DFT results

Within r2SCAN+U, CuLaO$_3$ (Pbcm) is found to have an atomic volume of 13.9 Å3/atom. In experiments on CuLaO3 (P4/mmm), the volume is 11.59 Å³/atom (diffraction).
Within DFT-r2SCAN, Cu$_2$S$_4$SnZn (I-4) is found to have an atomic volume of 19.8 Å3/atom. As measured, Cu2S4SnZn (I-4) has a volume of 20.02 Å³/atom (293 K, diffraction).
Within DFT-r2SCAN, BCr (Cmcm) is found to have an atomic volume of 8.3 Å3/atom. As measured, BCr (Cmcm) has a volume of 8.55 Å³/atom (diffraction).
Within DFT-r2SCAN, chalcopyrite CaGeN$_2$ is found to have an atomic volume of 13.2 Å3/atom.
Within r2SCAN+rVV10, O$_3$Te (R32) is found to have an atomic volume of 11.0 Å3/atom. Measurements on O3Te (R-3c) find a volume of 11.35 Å³/atom (diffraction).
Within DFT-r2SCAN, O$_{12}$W$_5$ (Aem2) is found to have an atomic volume of 11.7 Å3/atom.
Within DFT-r2SCAN, HfTa2 (I4/mmm) is found to have an atomic volume of 19.5 Å3/atom.
Within DFT-r2SCAN, Cd$_2$GeN$_2$O (Cc) is found to have an atomic volume of 14.2 Å3/atom.